DFT results

Compound, Space group, System, Theory, Remark, Result, experiment
monoclinic Ir5Pd, No. 6, at 4 GPa, SG4, -, calculated band gap 0.00 eV, -
monoclinic C10Br8, No. 14, -, SOGGA, doubtful: it includes the strain energy of another functional's geometry, formation energy 0.19 eV/atom, -
monoclinic Pt2GaS3, No. 8, on the lattice of Ni2GaS3, GGA-PBEsol, -, density of states within about 0.4 eV of the Fermi level 0.329 states/eV per atom, -
NiAs-type AlP, -, -, r²SCAN, -, lattice constant a 3.594 Å; lattice constant c 5.717 Å; density 3.010 g/cm³; mean distance to the nearest neighbour 2.520 Å; shortest distance from P to its first shell of neighbours 2.520 Å; longest distance from P to its first shell of neighbours 2.520 Å, "AlP (cubic, F-43m): density = 2.4 g/cm³ (300 K)"
T-phase BiFeO3, -, +1.2% uniaxial strain along [110], rev-vdW-DF2, -, magnetic moment 0.00 μB/atom, "BiFeO3 (perovskite): saturation moment per atom = 0.01 μB (in a saturating field, 5 K, weak ferromagnetism of canted antiferromagnet, epitaxial film, SQUID magnetometry)"
tetragonal Hg2CdSTe2, No. 119, on the lattice of Hg2ZnSTe2, PET-MAD-S 1.6 (machine-learned potential), -, elastic constant C44 16.99 GPa; Poisson's ratio (Hill average) 0.406; longitudinal speed of sound in a polycrystal 3.230 km/s; transverse speed of sound in a polycrystal 1.287 km/s; elastic Debye temperature 140.0 K, -
hexagonal CaAuP, No. 187, -, r²SCAN, -, density of states within about 0.2 eV of the Fermi level 0.209 states/eV per atom, -
tetragonal LaScAl2O6, No. 123, at 6 GPa, r²SCAN, -, lattice constant a 3.670 Å; lattice constant c 7.327 Å; density 5.617 g/cm³; mean distance to the nearest neighbour 1.967 Å; shortest distance from O to its first shell of neighbours 1.770 Å; longest distance from O to its first shell of neighbours 1.893 Å, -
hexagonal ScFe5, No. 191, -, r²SCAN, doubtful, lattice constant c 3.974 Å, -
Nb2O5, P-1, at 4 GPa, HSE06+D3, -, longest distance from O to its first shell of neighbours 2.082 Å; change in volume -8.717 %, -
monoclinic C5H8F4N2O, No. 15, -, rVV10, -, calculated band gap 3.63 eV, -
orthorhombic HfSiGe2, No. 38, -, GGA-PBEsol, -, volume 21.2 Å³/atom, -
rhombohedral Hg4SnS4Te, No. 160, -, MACE-MPA-0 (machine-learned potential), without LO-TO splitting, highest zone-center phonon 196 cm-1, -
Ruddlesden-Popper Ba2ZrO4, I4/mmm, +4.5% shear strain between [001] and [100], HSE, doubtful, electron effective mass 0.54 m_e, -
orthorhombic MnPt4CoNi3, No. 44, +3% biaxial strain in the (001) plane, GGA-PBEsol, -, "density of states within about 0.2 eV of the Fermi level 1.126 states/eV per atom; spin polarisation near the Fermi level -36.40 %; largest spin moment on one atom 3.349 μB; energy relative to the unstrained cell 27.90 meV/atom; mean in-plane stress, positive in tension 11.17 GPa", -
orthorhombic Zr4MoCN4, No. 44, -, MACE-MPA-0 (machine-learned potential), without LO-TO splitting, highest zone-center phonon 515 cm-1, -
fcc Ni, -, +1.5% uniaxial strain along [111], vdW-DF-cx, -, volume 10.6 Å³/atom, "unstrained Ni (Fm-3m): volume = 10.94 Å³/atom (293 K, diffraction)"
C17H22B10, P-1, -, PBEsol+D3(BJ), doubtful, electron effective mass 6.14 m_e, -
rhombohedral Co2Ag2Cu3, No. 160, at 3 GPa, r²SCAN, -, calculated band gap 0.00 eV, -
HfCu4Cd, F-43m, -, HSE, -, bulk modulus 128 GPa, -
tetragonal BaSr4Ca4, No. 139, -, GGA-PBEsol, -, formation energy 0.02 eV/atom, -
C14H14N4O4, P-1, at 2 GPa, rVV10, -, volume 8.4 Å³/atom, "C14H14N4O4 (P-1) at ambient pressure: volume = 9.93 Å³/atom (298 K, diffraction)"
wurtz-stannite MgCu2SiS4, -, "+1% biaxial strain in the (001) plane, other dimensions held", HSE, -, calculated smallest direct gap 3.013 eV, "unstrained MgCu2SiS4 (orthorhombic, Pmn21): band gap = 3.2 eV"
cubic Sc3InN4, No. 221, -1% biaxial strain in the (001) plane, GGA-PBEsol, -, density 5.557 g/cm³; mean distance to the nearest neighbour 2.239 Å; shortest distance from N to its first shell of neighbours 2.239 Å; longest distance from N to its first shell of neighbours 2.277 Å; strain normal to the (001) plane 0.672 %, -